Computed values

1. silver aluminium telluride [P-3m1]: DFT (PBEsol) volume per atom 24 Å^3/atom [measured: AgAlTe2 (I-42d): volume = 29.31 Å³/atom (diffraction)]
2. ordered Hg0.2Zn0.8S [R3m]: MACE-MPA-0 (machine-learned potential) volume per atom 21 Å^3/atom
3. InB5N6 [P-6m2]: DFT-LDA (remark: doubtful: it includes the strain energy of another functional's geometry) formation enthalpy 0.2 eV/atom
4. Li8HfO6 [R-3]: revTPSS calculated direct gap E_g,dir 5.737 eV
5. nickel monoxide [F-43m]: HSE06 hybrid DFT net magnetization 1.0 Bohr magnetons per atom
6. rock-salt NaCl [Fm-3m]: MACE-MPA-0 (machine-learned potential) bulk modulus K 21 GPa [measured: bulk modulus = 25.1 GPa]
7. MgCd4ZnS6 [P3m1], +2.4% biaxial strain in the (10-10) plane: r2SCAN meta-GGA m_h* (harmonic average over directions) 0.539 m0, E(ε) − E(0) 7.248 meV per atom, mean in-plane stress (negative in compression) 2.139 GPa
8. Pt4AlTlP3I3 [P3m1], -1.5% uniaxial strain along [0001]: DFT (PBEsol) avg. transverse strain ε_T 0.426 %
9. ordered Ge0.2Si0.8C [R3m]: rev-vdW-DF2 lattice parameter a 2.714 Å, length of lattice vector c 50.96 Å, ρ 3.754 g/cc, mean nearest-neighbour distance 1.893 Å
10. Mg3SeTe2 [P3m1], +1% biaxial strain parallel to (0001): DFT (PBEsol) volume per atom 31 Å^3/atom
11. Pb2Sn2Se3S [I4/mmm]: r2SCAN meta-GGA volume per atom 28 Å^3/atom
12. β-gallium(III) nitride: DFT (PBE) Voigt-Reuss-Hill Poisson ratio ν_VRH 0.253, empirically predicted hardness H_V 15.41 GPa, longitudinal sound speed in the polycrystalline material 7.225 km s⁻¹, polycrystalline transverse sound velocity 4.157 km s⁻¹, Debye temperature derived from elastic moduli 604.2 K [measured: Knoop hardness = 1830 kgf/mm² (zincblende); GaN (P63mc): Poisson's ratio = 0.18 (single crystal, 298 K), transverse speed of sound = 4.44 km/s (from the single-crystal elastic constants); GaN (wurtzite, P63mc): longitudinal speed of sound = 8 km/s, Debye temperature = 600 K]
13. W2TiVO8 [Immm]: PET-OMat-S (machine-learned potential) (remark: not the ground state; doubtful: it relaxed to a cell whose proportions differ from the given one's by over 8%) VRH shear modulus G 90.44 GPa, E_Hill 236.7 GPa, Voigt-Reuss-Hill Poisson ratio ν_VRH 0.308, longitudinal sound speed in the polycrystalline material 6.756 km s⁻¹, polycrystalline transverse sound velocity 3.556 km s⁻¹, Debye temperature derived from elastic moduli 524.4 K
14. W2Se3S [Cm], +2.4% biaxial strain in the (001) plane, other dimensions held: rev-vdW-DF2 E(ε) − E(0) 15.61 meV per atom, mean in-plane stress (negative in compression) 5.282 GPa
15. ordered Sc0.5In0.5N [R-3m]: PET-OMat-S (machine-learned potential) elastic stiffness c44 74.37 GPa
16. Ge3SiO8 [Cmmm]: DFT (PBE) volume per atom 9 Å^3/atom
17. CaAgZn [C2/m], +1.5% biaxial strain parallel to (001): DFT (PBEsol) longest Ca bond length in the first coordination shell 3.844 Å, out-of-plane strain normal to (001) -1.462 %
18. nickel [I4/mmm]: rSCAN maximum local spin moment 0.232 μB [measured: Ni (Fm-3m): ordered moment = 0.6 μB (for Ni, reduced to saturation at 0 K)]
19. Mn2Ni4InGa [R-3m]: PET-OMat-S (machine-learned potential) (remark: without LO-TO splitting) highest optical phonon frequency at Γ 238 cm-1
20. magnesium metasilicate [R3c], -2.4% uniaxial deformation along [1-100]: PBE+D3(BJ) E(ε) − E(0) 6.486 meV per atom, applied uniaxial stress (σ > 0 for tension) -10.16 GPa
21. ordered Ti0.5Hf0.5O2 [F-43m], +0.5% biaxial strain parallel to (001): PET-MAD-S 1.6 (machine-learned potential) volume per atom 27 Å^3/atom
22. CsCl-type RuTa: SCAN DOS within ~0.2 eV of E_F 1.490 states/eV per atom, average band velocity magnitude at E_F 3.515 10⁵ m/s
23. vanadium(IV) telluride, nanosheet: r2SCAN meta-GGA (remark: doubtful) DOS within ~0.2 eV of E_F 0.544 states/eV per atom, maximum local spin moment 1.475 μB
24. orthorhombic osmium diboride: SCAN DOS within ~0.2 eV of E_F 0.180 states/eV per atom